With PBE, we obtain for Ga2NP in P3m1 (-3.6% biaxial strain in the (0001) plane, other dimensions held) a DOS within ~0.2 eV of EF of 0.082 states/eV per atom. With GFN1-xTB (tight binding), we obtain for HfTi5C3N3 in Cm, monoclinic (biaxially strained by +2.4% in the (100) plane) a volume per atom of 10.1 Å³/atom. With PBEsol, we obtain for NaSbO2 in P4mm (+1% biaxial strain in the (110) plane) (remark: doubtful) a volume per atom of 15.2 Å³/atom. Calculations on ZnTe in F-43m (at 4 GPa) with PBE yield a calculated Eg^dir of 1.437 eV. Measurements on ZnTe (F-43m) at ambient pressure find a band gap of 2.26 eV. Calculations on MoNbN2 in P-6m2, hexagonal (+1.6% uniaxial strain parallel to [0001]) with PBE yield a calculated band-gap energy of 0.00 eV. With PBE, we obtain for WMoN2 in P3m1, trigonal (biaxially strained by -2% in the (10-10) plane) a volume per atom of 11.8 Å³/atom. With PBEsol, we obtain for In2GaAl3N6 in Cm (+0.75% biaxial strain in the (001) plane) a lattice parameter a of 12.11 Å, a unit cell dimension b of 3.271 Å, a unit-cell parameter c of 7.672 Å, a calculated density of 5.253 g/cm^3, an average nearest-neighbor distance of 1.944 Å and a shortest N–neighbor distance in the first coordination shell of 1.883 Å. Calculations on NiCu in Pm-3m with LDA yield a volume per atom of 10.4 Å³/atom. With PBE, we obtain for Mg6ZnO7 in R-3m, rhombohedral (biaxially strained by -1.2% in the (0001) plane) a calculated band-gap energy of 3.41 eV. With LDA, we obtain for ScTiN2 in P4/mmm, tetragonal a volume per atom of 9.9 Å³/atom. Calculations on KNaGeF6 in F-43m, cubic (biaxially strained by -1.5% in the (001) plane) with PBE (remark: without LO-TO splitting) yield a highest phonon wavenumber at q = 0 (without LO–TO splitting) of 612 cm⁻¹. Calculations on Sc5InN6 in C2/m, monoclinic with SevenNet-l3i5 (machine-learned potential) yield a lowest optical phonon frequency at Γ (imaginary shown as negative) of 123.3 cm⁻¹. With vdW-DF-C09, we obtain for Ba2TlReO6 in Fm-3m a mh* (harmonic average over directions) of 0.339 mₑ. With PBEsol, we obtain for Ca2ZrTiO6 in Pmm2, orthorhombic (remark: doubtful) a mh* (harmonic average over directions) of 1.705 mₑ. With PET-MAD-S 1.6+D3(BJ) (machine-learned potential), we obtain for Al2Se2ClBr in Pmm2, orthorhombic (biaxially strained by +2.4% in the (001) plane) a volume per atom of 23.3 Å³/atom. With HSE06, we obtain for a sheet of SnGeSe2 (remark: doubtful: the k-points may have missed a band edge, or a crossing of bands) a calculated band-gap energy of 1.51 eV. Calculations on Hf2Zr5N7 in C2/m, monoclinic ((010) biaxial strain, ε∥ = +2.4%, ε⊥ = 0) with PBEsol yield a calculated band-gap energy of 0.00 eV. Calculations on K2ClBr in R-3m, rhombohedral ((0001) biaxial strain, ε∥ = +2.25%, ε⊥ = 0) with PBEsol yield an average nearest-neighbor distance of 3.211 Å, a shortest Br–neighbor distance in the first coordination shell of 3.286 Å and a distance from Br to its farthest first-shell neighbor of 3.286 Å. With PBE+D3(BJ), we obtain for BiSbTe3 in C2/m a Hill shear modulus of 23.99 GPa and a polycrystalline Young's modulus (Hill) of 59.47 GPa. Calculations on Ti2AlC in P6_3/mmc, hexagonal (fixed V2AlC cell) with BLYP yield a DOS within ~0.2 eV of EF of 0.381 states/eV per atom. Calculations on Mg2CdZnO4 in P3m1, trigonal with LDA yield a me* of 0.21 mₑ. Calculations on tetragonal SrZrO3 (uniaxially strained by -3% along [110], zero transverse strain) with rigid-ion Morse (force field) yield an energy relative to the unstrained structure of 14.19 meV atom⁻¹ and a uniaxial stress (tension positive) of -11.20 GPa. With PBEsol, we obtain for NaNbO3 in R3c (+0.8% biaxial strain in the (0001) plane) a lattice parameter a of 5.527 Å, a unit-cell parameter c of 13.63 Å, a calculated density of 4.529 g/cm^3, an average nearest-neighbor distance of 2.003 Å, a shortest Na–neighbor distance in the first coordination shell of 2.441 Å and a distance from Na to its farthest first-shell neighbor of 2.550 Å. As measured, unstrained NaNbO3 (R3c) has a = 5.481, c = 13.685 Å (12 K, neutron powder diffraction). As measured, unstrained NaNbO3 (perovskite type) has a density of 4.556 g/cm³ (X-ray cell volume). Calculations on CoNiGeSi in Pmm2, orthorhombic with WC yield a DOS within ~0.2 eV of EF of 0.524 states/eV per atom and a mean carrier speed at the Fermi energy of 3.266 10⁵ m/s. With SevenNet-l3i5+D3(BJ) (machine-learned potential), we obtain for Na3LiBrCl3 in Ima2, orthorhombic a bulk modulus K of 20 GPa. Calculations on Ga2AlP3 in I-4m2, tetragonal (+1% uniaxial strain parallel to [100]) with MACE-MPA-0 (machine-learned potential) yield a volume per atom of 20.9 Å³/atom. With HSE06@PBE, we obtain for In3GaSe2S2 in P3m1 (-3% biaxial strain in the (0001) plane, other dimensions held) a calculated band-gap energy of 1.75 eV. With r²SCAN, we obtain for Hf2TiGeO8 in Cm, monoclinic a lattice parameter a of 12.54 Å, a unit cell dimension b of 3.847 Å, a unit-cell parameter c of 6.729 Å, a calculated density of 6.478 g/cm^3, an average nearest-neighbor distance of 1.895 Å and a conventional unit cell angle β of 107.0 degrees. With PBEsol, we obtain for Ta4MoC5 in R-3m, rhombohedral (biaxially strained by -0.75% in the (10-10) plane) a DOS within ~0.2 eV of EF of 0.356 states/eV per atom, an energy relative to the unstrained structure of 2.760 meV atom⁻¹ and a direction-averaged in-plane stress σip (positive for tension) of -5.304 GPa. Calculations on CuZnSTe in R3m with MACE-MPA-0 (machine-learned potential) yield a formation energy per atom of -0.38 eV/atom. Calculations on orthorhombic CsPbBr3 in Pnma with PBEsol (remark: doubtful: the result may have an error that comes from the set-up or the analysis) yield a me* of 0.60 mₑ. With PBE+D3(BJ), we obtain for α-SnO (biaxially strained by -0.8% in the (001) plane) a strain along the (001) plane normal of 0.549 %.